Simulation summary

We ran LDA on orthorhombic CuLiPd (Imma) and found that its DOS near E_F (about ±0.2 eV) is 0.337 states/eV per atom.
We ran PBEsol on tetragonal AlAs2NbTl (P-4m2) and found that its volume is 23.5 A^3/atom.
In experiments on INa (cubic, Fm-3m), the density is 3.6689 g/cm³ (single crystal, 300 K). When orthorhombic INa (Cmmm) is calculated with PBE+D3(BJ), the ρ is 3.760 g/cm3, the average nearest-neighbor distance is 3.154 Å, the a-axis lattice constant is 4.797 Å, the unit cell dimension c is 4.097 Å and the minimum distance from Na to any other atom is 3.154 Å.
When orthorhombic Bi2Hf4KNaO12 (Pmm2) ((100)-plane biaxial strain: -0.5%) is calculated with PBEsol, the theoretical smallest valence-to-conduction band gap at the same k-point is 3.489 eV.
When trigonal Ga2InN3 (P3m1) is calculated with PBEsol, the a-axis lattice constant is 3.290 Å, the unit cell dimension c is 8.130 Å, the ρ is 6.455 g/cm3, the average nearest-neighbor distance is 1.968 Å, the shortest bond length from N to its first coordination sphere is 1.916 Å and the longest N bond length in the first coordination shell is 2.165 Å.
When CoWP (Pnma) (+1.5% biaxial strain in the (001) plane) is calculated with CHGNet 0.3.0 (machine-learned potential) (remark: doubtful: it relaxed to a cell whose proportions differ from the given one's by over 8%), the E(ε) − E(0) is 2.298 meV/atom and the mean in-plane stress σ_∥ (positive = tensile) is 1.915 GPa.
We ran PBE on trigonal MgO2Zn (P3m1) ((0001)-plane biaxial strain: +1.5%) and found that its volume is 12.4 A^3/atom.
We ran WC on a 2D form of SeSn (in-plane strain: +1.5%, biaxial) and found that its theoretical band gap is 0.81 eV.
When tetragonal BiCa2O6Ta (P4/mmm) (in the Sr2BiTaO6 lattice) is calculated with LDA, the average nearest-neighbor distance is 2.208 Å and the mean Ca-site bond distance (CN = 12) is 2.967 Å.
We ran PBE on orthorhombic InN4Sc3 (Cmmm) (uniaxial strain ε = -2% along [001]) and found that its a-axis lattice constant is 6.426 Å, its unit cell dimension b is 9.223 Å, its unit cell dimension c is 3.166 Å, its ρ is 5.412 g/cm3, its average nearest-neighbor distance is 2.242 Å and its shortest bond length from In to its first coordination sphere is 2.292 Å.
We ran PBE+D3(BJ) on WMoS2Se2 (P3m1) (+2.4% biaxial strain in the (0001) plane, other dimensions held) (remark: doubtful) and found that its low-frequency dielectric constant is 13.3.
When tetragonal Pt2Ru3 (I4/mmm) (+1.6% equibiaxial strain in (001), other strain components zero) is calculated with PBE, the average nearest-neighbor distance is 2.727 Å, the shortest bond length from Pt to its first coordination sphere is 2.763 Å and the longest Pt bond length in the first coordination shell is 2.910 Å.
We ran PBE on hexagonal Co3GeSi2Ti3 (P-62m) and found that its a-axis lattice constant is 6.050 Å, its unit cell dimension c is 3.775 Å, its ρ is 6.233 g/cm3 and its average nearest-neighbor distance is 2.421 Å.
We ran optB88-vdW on orthorhombic Mo3Te8W (Imm2) and found that its volume is 27.2 A^3/atom.
When a 2D form of BrINi is calculated with HSE06 (remark: doubtful), the valence band maximum below the vacuum level is 5.94 eV.
When monoclinic Al3Ga3N4P2 (Cm) is calculated with vdW-DF-C09, the volume is 13.7 A^3/atom.
When tetragonal BiLiS2 (P4/mmm) is calculated with PBEsol, the volume is 21.1 A^3/atom.
In the lab, NaNbO3 (Pbcm) shows an optical gap of 3.5 eV (at an unstated temperature, by electron energy-loss spectroscopy, on a polycrystal). When ilmenite-type NaNbO3 is calculated with HSE06@PBE, the theoretical band gap is 6.13 eV.
When Co2OS (P-4m2) (no spin) is calculated with PW91, the theoretical band gap is 0.00 eV.
We ran PBEsol on orthorhombic Hf2O8TiV (C222) and found that its formation energy from the elements is -3.08 eV/atom.
We ran PBE on tetragonal GeO8SiZr2 (P-4m2) (remark: doubtful) and found that its harmonic mean of the directional hole effective masses is 3.202 m₀.
When tetragonal Al2GaP3 (I-4m2) is calculated with PBE0@PBE, the theoretical band gap is 2.87 eV.
When orthorhombic CdMgO4Zn2 (Amm2) is calculated with GW (G₀W₀@PBEsol), the theoretical smallest valence-to-conduction band gap at the same k-point is 1.613 eV.
When rhombohedral AgCuNi4Sn2 (R-3m) ((0001)-plane biaxial strain: -1.6%) is calculated with PBE, the out-of-plane strain ε_⊥ for the (0001) orientation is 1.434 %.
We ran PBE+D3(BJ) on trigonal S5SeSn2Ti (P3m1) and found that its C44 is 12.30 GPa.
We ran PBEsol on a 2D form of SSeW and found that its mean 2D Young's modulus is 137.1 N/m.
When rhombohedral AlBiO3 (R3c) is calculated with PBE, the theoretical band gap is 2.87 eV.
When a 2D form of GeSSe (in-plane strain: +2%, biaxial) is calculated with SevenNet-l3i5 (machine-learned potential), the E(ε) − E(0) is 7.851 meV/atom and the mean in-plane stress (σ_xx + σ_yy)/2 (negative in compression) is 1.635 N/m.
When rhombohedral O6SiSnZn2 (R3) ((11-20)-plane biaxial strain: +1%) is calculated with HSE06@PBE, the theoretical band gap is 3.88 eV.
We ran PBEsol on monoclinic Se4VZr (Pc) ((001)-plane biaxial strain: -2.4%) and found that its longest Se bond length in the first coordination shell is 2.707 Å and its out-of-plane strain ε_⊥ for the (001) orientation is 2.280 %.
We ran PBE on WAl2 (P63/mmc) and found that its DOS near E_F (about ±0.4 eV) is 0.694 states/eV per atom.
When rhombohedral AlClLiP (R3m) (in the LiAlPBr lattice) is calculated with LDA, the DOS near E_F (about ±0.2 eV) is 0.440 states/eV per atom and the average v_F is 2.239 10⁵ m/s.